First-principles data

* zinc-blende GaBi(110), slab thickness = 11.4 Å: PBE+D3(BJ) theoretical Eg 0.00 eV
* zabuyelite (Li2CO3) in C2/c, (001) surface, 5.8 Å film: DFT-r2SCAN (remark: doubtful: it includes the strain energy of another functional's geometry) surface energy 0.25 J m-2
* Mo2WSn6 in C222, orthorhombic: r2SCAN+rVV10 (remark: doubtful: it includes the strain energy of another functional's geometry) ΔEf 0.27 eV per atom
* Fe2CoNiB2(110) in Fmm2, orthorhombic, slab thickness = 5.4 Å: DFT-PBEsol work function Φ 4.27 eV
* Cd4SnSiO8 in C2/m, monoclinic: DFT-PBEsol electron effective mass 0.18 m₀
* Ru, thin (0001)-oriented layer, ≈11 Å thick, Ru → Pt substitution at the outermost Ru sites: BLYP work function Φ 5.13 eV
* HfTa2NbC4 in C2/m, monoclinic, neutral Hf-on-Ta antisite defect, 32-atom supercell, elemental reference states: DFT-r2SCAN formation energy E_f -0.77 eV
* PbSnSSe(11-20) in R3m, rhombohedral, slab thickness = 8.5 Å: DFT-PBE VBM depth below vacuum 4.53 eV
* SnSi3 in P-4m2, tetragonal, Ga replacing Sn, sublattice concentration 1/8: DFT-r2SCAN cell length a 4.007 Å, cell parameter along the c axis 5.738 Å, average distance from the dopant site to its 4 nearest neighbors 2.406 Å, per-atom volume change ΔV/V0 -1.488 %
* high-pressure rhombohedral KO3Cl: DFT-PBEsol theoretical max. energy gap near EF 5.020 eV, theoretical electronic gap between occupied and empty levels 5.020 eV; vs expt.: KO3Cl (P21/m): band gap 8.0 eV (reflection and photoemission yield spectra)
* 2H-CdI2, two-dimensional crystal, 2-layer: DFT-PBE VBM depth below vacuum 6.25 eV
* Li2TaNbO6 in R3, rhombohedral, neutral O monovacancy (site 2 of 2), 40-atom supercell, elemental reference states: DFT-PBE (remark: doubtful: it includes the strain energy of another functional's geometry) formation energy E_f 6.39 eV
* Zn3In2O6 in R3m, neutral O vacancy (site 6 of 6), 33-atom cell, from the pure elements: DFT-r2SCAN (remark: doubtful: it includes the strain energy of another functional's geometry) formation energy E_f 4.53 eV
* rhombohedral Cr2S3 in R-3, P substituting for S, 1 in 18: DFT-r2SCAN cell length a 5.957 Å, cell parameter along the c axis 16.67 Å, average distance from the dopant site to its 4 nearest neighbors 2.415 Å, per-atom volume change ΔV/V0 -0.442 %
* La2Sn in P63/mmc, hexagonal: optB88-vdW (remark: doubtful: it includes the strain energy of another functional's geometry) ΔEf -0.59 eV per atom
* WFe2Al in Fm-3m, (110) surface, 6.2 Å film: vdW-DF (remark: not the ground state; doubtful: it includes the strain energy of another functional's geometry) surface energy 2.39 J m-2